| compound | symmetry | case | functional | volume [Å³ per atom] | measured |
|---|---|---|---|---|---|
| triclinic AlGaMgSeS2Te | P1 | (001) plane strained biaxially by +1.6% | DFT (PBEsol) | 25 | - |
| monoclinic RuSbS | P21/c | - | r2SCAN meta-GGA | 18 | - |
| rhombohedral CdHgSTe | R3m | - | DFT (PBEsol) | 30 | - |
| trigonal BaSi2 | P-3m1 | - | DFT-LDA | 24 | volume 25.20 Å³/atom (diffraction) |
| MgPbPAs | I212121 | - | DFT (PBEsol) | 28 | - |
| monoclinic Ga2In2Sb3As | C2 | - | r2SCAN meta-GGA | 30 | - |
| rhombohedral GaIn3PSb3 | R3m | external pressure of 1.5 GPa | HSE06 hybrid DFT | 30 | - |
| orthorhombic Sc3Se | Cmcm | - | DFT-LDA | 20 | - |
| monoclinic Al2PdCuTa2 | C2/m | - | r2SCAN meta-GGA | 15 | - |
| Al4NAs3 | Amm2 | - | SevenNet-0 (machine-learned potential) | 19 | - |
| monoclinic Sr3NF3 | P21/m | - | PET-MAD-S 1.6 (machine-learned potential) | 19 | - |
| Hf6ScInN2 | Amm2 | - | HSE12 | 18 | - |